formula  symmetry  system  measured  theory  result
YbSiN2  I-42d  -  -  DFT (r2SCAN)  formation energy per atom -1.39 eV per atom
Sr$_3$LaTi$_4$O$_{12}$  Im$\bar{3}$  -  -  DFT (r2SCAN)  net spin moment 0.00 μB per atom
Cs$_3$Pd$_3$In$_5$  P$\bar{6}$m2  -  -  r²SCAN+rVV10  volume 42.0 Å^3/atom
Eu2Si  Pnma  -  volume 30.87 Å³/atom (diffraction)  DFT (r2SCAN)  volume 28.9 Å^3/atom
Pt$_2$Si$_3$  Pnma  -  -  DFT (r2SCAN)  shear modulus 81 GPa; elastic modulus (E) 209 GPa
Eu$_3$(BO$_3$)$_2$  C2/c  -  -  DFT (r2SCAN)  net spin moment 1.91 μB per atom
GePoO$_4$  I4$_1$/amd  -  -  DFT (r2SCAN)  volume 13.3 Å^3/atom
La$_2$YThN$_4$  Imma  -  -  DFT (r2SCAN)  formation energy per atom -1.71 eV per atom
Zr$_6$Hg$_6$C$_5$  P$\bar{3}$m1  (0001) facet  -  DFT (r2SCAN)  surface energy 0.33 J/m²
Pd2RhTe3  Pnma  -  -  DFT (r2SCAN)  net spin moment 0.00 μB per atom
LiGaAlSbO$_6$  Pna2$_1$  -  -  r²SCAN+rVV10  volume 10.0 Å^3/atom
Ti23RuO48  Cm  -  -  r²SCAN+U  volume 12.0 Å^3/atom
MnFeGe  Pnma  -  -  DFT (r2SCAN)  net spin moment 1.80 μB per atom
BaSi$_2$S$_5$  Fd$\bar{3}$m  -  -  DFT (r2SCAN)  calculated band gap E$_g$ 3.08 eV
Mg$_2$PBr  Pna2$_1$  -  -  hybrid DFT (HSE06)  calculated band gap E$_g$ 2.81 eV
ordered In$_{0.5}$Al$_{0.5}$Se  C2/c  -  -  DFT (r2SCAN)  shear modulus 7 GPa; elastic modulus (E) 18 GPa